Simulation summary

Within DFT (PBEsol), Ti2Si3 in Fmmm is found to have a volume of 14.4 Å^3/atom. the zinc nickel oxide ZnNi4O5 in C2/m, monoclinic was studied in r2SCAN+U, where its volume equals 9.3 Å^3/atom. Within r2SCAN+rVV10, Ba2WO5 in Pnma is found to have a volume of 15.1 Å^3/atom. Ta3TeI4Br3 in P3m1, trigonal (NM calculation) was studied in HSE06+D3, where its volume equals 28.1 Å^3/atom. CaCu4P2 in R-3m was studied in DFT (r2SCAN), where its volume equals 14.7 Å^3/atom. ZnSe2 in P-421m was studied in DFT (r2SCAN), where its volume equals 25.7 Å^3/atom. SnPbTeSe in R3m, rhombohedral was studied in HSEsol, where its volume equals 29.7 Å^3/atom. Within DFT (r2SCAN), the gadolinium palladium aluminum silicide Gd2PdAl6Si4 in R-3m, rhombohedral is found to have a volume of 19.5 Å^3/atom. In experiments on NiSb (P63/mmc), the volume is 17.22 Å³/atom (diffraction). Within DFT (r2SCAN), breithauptite (NiSb) in P63/mmc is found to have a volume of 17.1 Å^3/atom. Within DFT (r2SCAN), orthorhombic TiGd2O5 is found to have a volume of 13.9 Å^3/atom. Experiment gives TaSe2 (P63/mmc) a volume of 21.75 Å³/atom (diffraction). Within vdW-DF-cx, 1T-TaSe2 in P-3m1 is found to have a volume of 21.2 Å^3/atom. Within r2SCAN+rVV10, intermetallic Ca6Tl5 in Immm, orthorhombic is found to have a volume of 30.2 Å^3/atom.